Formula, Space group, System, Theory, Remark, Result, experiment
Sr2AlTaS6, C2/m, -, PBEsol, -, volume 21 Å³ per atom, -
Ca2BiTaO6, Pmm2, -, PBE, without LO-TO splitting, highest Γ-point phonon frequency 792 cm^-1, -
InGaAsBi, Pmm2, same cell size and shape as InGaAsSb, PET-OMat-S (machine-learned potential), -, wavenumber of the lowest-lying optical phonon at the Brillouin zone centre (negative if imaginary) 27.53 cm^-1, -
InGa2Bi3 intermetallic, P3m1, P = 1.5 GPa, PBEsol, -, a 4.509 Å; c 11.11 Å; D_calc 7.481 g/cm3; average nearest-neighbor distance 2.736 Å; avg. NN distance at the Bi site (4 neighbors) 2.768 Å, -
manganese selenide Mn5Se8, C2/m, -, r²SCAN, -, magnetization M 0.2 μB/atom, -
HfTi3, P4/mmm, +6.75% shear strain between [110] and [001], PET-OMAD-S (machine-learned potential), -, wavenumber of the lowest-lying optical phonon at the Brillouin zone centre (negative if imaginary) 90.38 cm^-1, -
BaHfNi4Al6 intermetallic, P6/mmm, +2.4% (0001) biaxial strain, r²SCAN, -, electronic density of states near the Fermi level (within about 0.4 eV) 0.602 states/eV per atom, -
aluminum phosphide (AlP), -, isolated sheet, PET-OMat-S (machine-learned potential), -, wavenumber of the lowest-lying optical phonon at the Brillouin zone centre (negative if imaginary) 85.71 cm^-1, -
2H-tungsten diselenide, P63/mmc, +0.8% (0001) biaxial strain, HSE06@PBE, -, theoretical electronic band gap 1.3 eV, "unstrained WSe2 (P63/mmc): band gap 1.21 eV (indirect, bulk)"
Al4P2AsSb, Pmm2, +1% uniaxial strain parallel to [100], WC, -, theoretical electronic band gap 0.6 eV, -
HfZn3 intermetallic, Pm-3m, -, PBEsol, without LO-TO splitting, highest Γ-point phonon frequency 196 cm^-1, -
ordered Ge0.9Sn0.1, R3m, -, r²SCAN, -, theoretical electronic band gap 0.0 eV, "Ge0.9Sn0.1 (alloy, Fd-3m): smallest direct gap 0.53 eV (film, 59 nm, 82 K, photovoltage spectroscopy)"
Mn2CuAuIn8 intermetallic, P422, +2% uniaxial strain parallel to [110], PET-OMat-S (machine-learned potential), -, strain energy per atom 1.744 meV/atom; uniaxial tensile stress (negative in compression) 1.361 GPa, -
indium aluminum arsenide In5AlAs6, Cm, "uniaxially strained by +3% along [100], zero transverse strain", PET-OMat-S (machine-learned potential), -, strain energy per atom 7.568 meV/atom; uniaxial tensile stress (negative in compression) 2.728 GPa, -
lead lanthanum titanium oxide PbLa2TiO6, R-3, -, PBE, -, ΔHf -2.8 eV per atom, -
Si2GeC, P1, -, PBE, -, electronic density of states near the Fermi level (within about 0.4 eV) 0.070 states/eV per atom, -
SrCaGa2H2F8, I4/mmm, -2% (100) biaxial strain, PET-OMat-S (machine-learned potential), -, volume 13 Å³ per atom, -
ordered Sc0.625Al0.375N, P-6m2, "25% unlike-species pairs, P-6m2 ordering", PBEsol, -, theoretical minimum direct energy gap 1.639 eV, -
yttrium tantalum niobium oxide Y2TaNbO8, C2, -1.2% (010) biaxial strain, SevenNet-l3i5 (machine-learned potential), -, strain energy per atom 3.684 meV/atom; direction-averaged in-plane stress σip (positive for tension) -3.881 GPa, -
CaCeFe2O6, R32, at 2 GPa, PBEsol, -, magnetization M 0.5 μB/atom, -
ScSbSeTe2, R3m, -3% biaxial (0001) strain at constant perpendicular cell length, PBE+D3(BJ), -, strain energy per atom 18.19 meV/atom; direction-averaged in-plane stress σip (positive for tension) -3.684 GPa, -
Al3SbAs2, Imm2, -, revPBE, -, theoretical minimum direct energy gap 1.242 eV, -
V5B2Si, I4/mcm, +2% uniaxial strain parallel to [110], r²SCAN, -, average transverse strain -0.412 %, -
W3MoO12, P4/mmm, -3% uniaxial strain along [100], PBEsol, -, c 3.812 Å; D_calc 6.499 g/cm3; average nearest-neighbor distance 1.873 Å; minimum first-shell distance around Mo 1.835 Å; d_max from Mo to its first coordination shell 1.906 Å; average transverse strain 0.222 %, -